Computed values

Compound, Symmetry, System, experiment, Theory, Remark, Result
germanium monosulfide (GeS), -, 2D slab, -, r²SCAN, -, hole effective mass mh* harmonically averaged over directions 0.635 m_e
TaLi₂SbO₆, #146, -, -, GGA-PBE, -, hole effective mass mh* harmonically averaged over directions 2.187 m_e; modulus of rigidity (Hill average) 100.8 GPa; E_Hill 242.5 GPa; C11 251.3 GPa; C12 46.71 GPa
cinnabar-type mercury telluride, -, -, "HgTe (F-43m): hole mass 0.5 m_e, shear modulus 14.7 GPa, Young's modulus 39.4 GPa (290 K, Hill average from single-crystal stiffnesses)", GGA-PBEsol, -, hole effective mass mh* harmonically averaged over directions 0.680 m_e; modulus of rigidity (Hill average) 15.25 GPa; E_Hill 39.55 GPa; C11 48.94 GPa; C12 17.24 GPa
CaAg₂O₂, #15, -, -, GGA-PBE, doubtful, hole effective mass mh* harmonically averaged over directions 1.626 m_e
Tl2Y2S3O, Pm, -2% biaxial strain in the (001) plane, -, r2SCAN+rVV10, -, hole effective mass mh* harmonically averaged over directions 0.413 m_e
VTaO₅, #6, at 4.5 GPa, -, r2SCAN+rVV10, -, hole effective mass mh* harmonically averaged over directions 1.828 m_e
Zn₂TlNaF₆, #25, at 2.5 GPa, -, WC, doubtful, hole effective mass mh* harmonically averaged over directions 1.447 m_e
lead bromide (PbBr₂), -, 2D slab, -, GGA-PBEsol, doubtful, hole effective mass mh* harmonically averaged over directions 2.387 m_e
GaAl₃Cu₄O₈, #164, -, -, GGA-PBEsol, doubtful, hole effective mass mh* harmonically averaged over directions 4.029 m_e
AlScLa₂O₆, #148, +0.8% biaxial strain in the (0001) plane, -, GGA-PBEsol, -, hole effective mass mh* harmonically averaged over directions 0.996 m_e; E_strained − E_unstrained 1.606 meV/atom; mean biaxial stress (tension positive) 2.960 GPa
HfZr2SiO8, I-4, -, -, GGA-PBE, -, hole effective mass mh* harmonically averaged over directions 2.049 m_e
Ga₃LuO₆, #8, -, -, GGA-PBE, doubtful, hole effective mass mh* harmonically averaged over directions 1.519 m_e
Pd3P2S8, P-3m1, +3% uniaxial strain along [1-100], -, LDA, -, hole effective mass mh* harmonically averaged over directions 1.238 m_e
Cd₃SeTe₂, #44, +2.25% biaxial strain in the (001) plane, -, PBEsol+D3(BJ), -, hole effective mass mh* harmonically averaged over directions 0.114 m_e
ordered Hf₀.₅Zr₀.₅O₂, #115, -, -, WC, doubtful, hole effective mass mh* harmonically averaged over directions 1.598 m_e
SnTiSr₂O₆, #87, "+1.5% uniaxial strain along [001], other dimensions held", -, GGA-PBEsol, doubtful, hole effective mass mh* harmonically averaged over directions 1.780 m_e